Calculated properties

Q: What does SevenNet-0+D3(BJ) (machine-learned potential) give for half-Heusler TiNiSn (biaxially strained by +2.25% in the (001) plane)?
A: The average volume per atom is 17.2 Å³ per atom.
As measured, unstrained TiNiSn (F-43m) has a volume of 17.47 Å³/atom (diffraction).

Task: estimate the PET-OMAD-S (machine-learned potential) result for titanium tantalum carbide (TiTaC2) (space group P2/m, no. 10) (-0.75% [001] uniaxial strain).
Answer: average volume per atom 10.4 Å³ per atom